* Ga<sub>3</sub>SbN<sub>4</sub> (P-43m): PBE (remark: without LO-TO splitting) maximum zone-center phonon frequency (no LO-TO splitting) 524 1/cm
* alpha-TiNBr (Pmmn), -4.5% uniaxial strain along [001], other dimensions held: PBE+D3(BJ) (remark: without LO-TO splitting) maximum zone-center phonon frequency (no LO-TO splitting) 645 1/cm
* Ge<sub>3</sub>TiO<sub>8</sub> (C2/m): PBEsol (remark: without LO-TO splitting) maximum zone-center phonon frequency (no LO-TO splitting) 805 1/cm
* TaP (P-6m2), +2.4% (0001) biaxial strain, out-of-plane dimension fixed: r2SCAN (remark: without LO-TO splitting) maximum zone-center phonon frequency (no LO-TO splitting) 347 1/cm [experimental value: unstrained TaP (I41md): highest zone-centre phonon = 411 cm⁻¹ (single crystal, Raman at room temperature)]
* Al<sub>2</sub>PAs (P3m1), ε_[0001] = +2%, uniaxial: LDA (remark: without LO-TO splitting) maximum zone-center phonon frequency (no LO-TO splitting) 448 1/cm
* AuIn<sub>2</sub> (Fm-3m): PBEsol (remark: without LO-TO splitting) maximum zone-center phonon frequency (no LO-TO splitting) 133 1/cm
* Ge<sub>5</sub>Si<sub>3</sub> (P3m1), biaxial ε<sub>∥</sub> = +1.5%, (0001) plane: r2SCAN (remark: without LO-TO splitting) maximum zone-center phonon frequency (no LO-TO splitting) 405 1/cm
* anatase HfO<sub>2</sub>, biaxial ε<sub>∥</sub> = +1%, (001) plane: r2SCAN (remark: without LO-TO splitting) maximum zone-center phonon frequency (no LO-TO splitting) 641 1/cm [experimental value: unstrained HfO2 (P21/c): highest zone-centre phonon = 773 cm⁻¹ (Raman scattering)]
* CrNbC (P2/m): PET-OMat-S (machine-learned potential) (remark: without LO-TO splitting) maximum zone-center phonon frequency (no LO-TO splitting) 719 1/cm
* Mg<sub>6</sub>S<sub>2</sub>Se<sub>3</sub>Te (P3m1): PET-MAD-S 1.6 (machine-learned potential) (remark: without LO-TO splitting) maximum zone-center phonon frequency (no LO-TO splitting) 391 1/cm
* Sn<sub>2</sub>GeSiO<sub>8</sub> (I-4): MACE-MPA-0 (machine-learned potential) (remark: without LO-TO splitting) maximum zone-center phonon frequency (no LO-TO splitting) 822 1/cm
* MnCoAlSi (F-43m), +1.5% axial strain along [111] at fixed cross-section: PET-OMat-S (machine-learned potential) (remark: without LO-TO splitting) maximum zone-center phonon frequency (no LO-TO splitting) 356 1/cm
* Pb<sub>3</sub>ZrSn<sub>2</sub>O<sub>9</sub> (Pmm2): SevenNet-l3i5 (machine-learned potential) (remark: without LO-TO splitting) maximum zone-center phonon frequency (no LO-TO splitting) 669 1/cm
* tetragonal WSi2 (I4/mmm), +2.4% uniaxial strain along [110], other dimensions held: PBEsol (remark: without LO-TO splitting) maximum zone-center phonon frequency (no LO-TO splitting) 442 1/cm [experimental value: WSi2 (I4/mmm): highest zone-centre phonon = 450 cm⁻¹ (film, Raman scattering)]
* Lu2O3 (P-3m1): PET-OMat-S (machine-learned potential) (remark: without LO-TO splitting) maximum zone-center phonon frequency (no LO-TO splitting) 526 1/cm [experimental value: Lu2O3 (Ia-3): highest zone-centre phonon = 612 cm⁻¹ (Raman)]
* YSc2N3 (I4/mmm): PET-OMat-S (machine-learned potential) (remark: without LO-TO splitting) maximum zone-center phonon frequency (no LO-TO splitting) 572 1/cm